## LuCl2F (Immm)
optB86b-vdW results
ΔEf: -3.00 eV atom⁻¹

## EuMgPBr (P63mc)
r²SCAN+rVV10 results
ΔEf: -1.51 eV atom⁻¹

## rhombohedral O6 P2 Ti1 (R-3)
r2SCAN results
ΔEf: -2.58 eV atom⁻¹

## rhombohedral nickel fluoride (R-3m)
PBE results
ΔEf: -1.64 eV atom⁻¹
measured: NiF2 (P42/mnm): formation enthalpy -651.5 kJ/mol (298 K)

## tetragonal Ag2 K1 O4 P1 (I-42m)
r²SCAN+rVV10 results
ΔEf: -1.66 eV atom⁻¹

## hexagonal K1 Na2 Sb3 Zn3 (P-6m2)
r2SCAN results
ΔEf: -0.45 eV atom⁻¹

## hexagonal tin selenide (P63mc)
rev-vdW-DF2 results
ΔEf: -0.40 eV atom⁻¹
measured: SnSe (Pnma): formation enthalpy -88.7 kJ/mol (298.15 K)

## Gd5Si2Sb2 (Cmce)
PBE results
ΔEf: -0.94 eV atom⁻¹

## trigonal Al1 W2 (P-3m1)
PBE results
ΔEf: 0.00 eV atom⁻¹

## monoclinic sodium triborate (C2/c)
r²SCAN+rVV10 results
ΔEf: -2.57 eV atom⁻¹
measured: NaB3O5 (phase not stated): formation enthalpy -2.6373 eV/atom (polycrystal, 298 K, solution calorimetry)

## monoclinic C16 Cl6 Pd1 Rb4 (Pm)
r²SCAN+rVV10 results
ΔEf: -0.75 eV atom⁻¹

## rhombohedral I2 Pb2 Te1 (R-3m)
rev-vdW-DF2 results
ΔEf: -0.53 eV atom⁻¹

## trigonal potassium hexabromostannate (P-31m)
r²SCAN+rVV10 results
ΔEf: -1.25 eV atom⁻¹
measured: K2SnBr6 (phase not stated): formation enthalpy -1218 kJ/mol (298 K)

## (CH6N3)(BF4) (R3m)
r²SCAN+rVV10 results
ΔEf: -1.35 eV atom⁻¹

## orthorhombic Nb1 P1 Pd1 (Pnma)
r2SCAN results
ΔEf: -0.73 eV atom⁻¹

## hexagonal lanthanum bromide
r²SCAN+rVV10 results
ΔEf: -2.30 eV atom⁻¹
measured: formation enthalpy -907.3 kJ/mol (powder, 298.15 K, solution calorimetry in HCl)

## chalcopyrite BeSiAs2
r²SCAN+rVV10 results
ΔEf: -0.30 eV atom⁻¹

## orthorhombic Gd1 Zn2 (Imma)
PBE results
ΔEf: -0.39 eV atom⁻¹

## hexagonal Rb1 Se3 W3 (P63/m)
r2SCAN results
ΔEf: -0.63 eV atom⁻¹

## orthorhombic Cr1 Cs1 Fe1 O4 (Pna21)
r²SCAN+U results
ΔEf: -1.91 eV atom⁻¹

## orthorhombic Cl7 Ga1 Pb2 (Cmc21)
r²SCAN+rVV10 results
ΔEf: -1.42 eV atom⁻¹

## monoclinic Ba4 Hg5 I2 O8 (C2/m)
r2SCAN results
ΔEf: -1.55 eV atom⁻¹

## Na7CuF9 (R3m)
r2SCAN results
ΔEf: -2.74 eV atom⁻¹

## triclinic K5 Na7 O6 (P1), no spin
r2SCAN results
ΔEf: -1.23 eV atom⁻¹

## trigonal C1 N4 O22 Pr10 Si6 (P3)
r2SCAN results
ΔEf: -3.06 eV atom⁻¹

## RbLi2PS4 (I-42m)
HSEsol results
ΔEf: -1.08 eV atom⁻¹

## trigonal F2 O1 V2 (P-3m1)
r²SCAN+U results
ΔEf: -2.58 eV atom⁻¹

## WMn4B5 (I41/a)
r2SCAN results
ΔEf: -0.40 eV atom⁻¹

## orthorhombic Cu1 Fe4 S4 (Pmm2)
r²SCAN+rVV10 results
ΔEf: -0.40 eV atom⁻¹

## rhombohedral Cl12 Mn7 (R-3)
r2SCAN results
ΔEf: -1.40 eV atom⁻¹

## monoclinic lithium molybdate (C2/c)
r2SCAN results
ΔEf: -2.27 eV atom⁻¹
measured: Li2MoO4 (R-3): formation enthalpy -363.36 kcal/mol (298 K)

## trigonal Br1 H1 Si4 (P3m1)
optB86b-vdW results
ΔEf: -0.12 eV atom⁻¹